Simulation summary

crystal & symmetry & case & functional & remark & result & lab value \\
\hline
orthorhombic Ni4PtCoFe2 & Pmm2 & - & DFT (PBEsol) & - & net magnetization 1.3 Bohr magnetons per atom & - \\
wurtzite gallium(III) phosphide & P63mc & +2.4% strain applied along the [11-20] axis & DFT (PBE) & - & calculated VBM–CBM gap 1.0 eV & GaP (P63mc): band gap 2.19 eV (nanostructure, film, 10 K, photoluminescence excitation) \\
trigonal ordered Mg0.5Zn0.5O & P3m1 & +2% strain applied along the [0001] axis & DFT (PBE) & - & cell volume per atom 12 Å3/atom & - \\
hexagonal yttrium(III) oxide & P-3m1 & - & HSE06@PBE & - & calculated VBM–CBM gap 5.9 eV & Y2O3 (bixbyite, Ia-3): band gap 5.5 eV \\
rhombohedral AlFeBi2O6 & R3 & sheared by +2.25% between the [0001] and [11-20] axes & DFT (PBEsol) & - & net magnetization 0.5 Bohr magnetons per atom & - \\
monoclinic HfGe2Si3N8 & Pm & under biaxial strain of -0.8% in the (100) plane & DFT (PBEsol) & doubtful & hole effective mass m_h* harmonically averaged over directions 1.361 m_e & - \\
rhombohedral MgSnN2 (magnesium tin nitride) & R3m & - & HSEsol & - & calculated direct gap E_g,dir 0.536 eV & MgSnN2 (alloy, Fm-3m): band gap 2.3 eV \\
monoclinic ordered Ge0.75Si0.25 & Cm & - & DFT-LDA & - & cell volume per atom 21 Å3/atom & - \\
wurtzite zinc telluride & P63mc & P = 6 GPa & hybrid DFT (HSE06) & - & calculated VBM–CBM gap 2.6 eV & ZnTe (P63mc): band gap 2.3 eV (nanostructure, micro-photoluminescence of single nanowires at room temperature) \\
HfZr3Se8 & P-43m & - & DFT-LDA & doubtful & hole effective mass m_h* harmonically averaged over directions 0.308 m_e & - \\
hexagonal Co6TaGe6 & P6/mmm & [1-100] axis strained by +2%, remaining dimensions unchanged & MACE-MPA-0 (machine-learned potential) & - & total energy per atom referenced to zero strain 4.661 meV/atom; longitudinal stress in uniaxial tension (+) or compression (−) 5.584 GPa & - \\
CuPt-ordered In2PAs & R3m & +1% uniaxial strain along [0001] & PBE0 & - & calculated direct gap E_g,dir 1.181 eV & - \\